How well do first-principles methods describe L12 NaPb3?

Volume: calculated: PET-MAD-S 1.6 (machine-learned potential) 29.35 Å³/atom; AM05 29.28 Å³/atom; SCAN 28.63 Å³/atom; r2SCAN 29.28 Å³/atom; PBE 30.23 Å³/atom; PET-OMAD-S (machine-learned potential) 28.59 Å³/atom; vdW-DF-cx 29.34 Å³/atom; PBE+D3(BJ) 28.54 Å³/atom; rSCAN 29.4 Å³/atom; MACE-MPA-0 (machine-learned potential) 29.83 Å³/atom; r²SCAN+rVV10 28.65 Å³/atom; PBEsol 28.52 Å³/atom; PET-OMat-S (machine-learned potential) 30.31 Å³/atom; LDA 26.82 Å³/atom | measured: 28.93 Å³/atom (diffraction)
Superconducting temperature: calculated: isotropic Eliashberg theory in PBEsol 4.3 K; anisotropic Eliashberg theory in PBEsol 4.4 K | measured: 5.6 K
Lattice constant a: calculated: PBEsol 4.85 Å | measured: 4.884 Å (AuCu3 I type (L1_2))
Band gap: calculated: rSCAN 0.00 eV; vdW-DF-cx 0.00 eV; PBE+D3(BJ) 0.00 eV; WC+SOC 0.00 eV; WC 0.00 eV; PBEsol 0.00 eV; PBE 0.00 eV; r²SCAN+rVV10 0.00 eV; SCAN 0.00 eV; LDA (VWN) 0.00 eV; LDA 0.00 eV; r2SCAN 0.00 eV; revPBE+D3(BJ) 0.00 eV; AM05 0.00 eV | measured: 0 eV (cubic, a metal, no gap)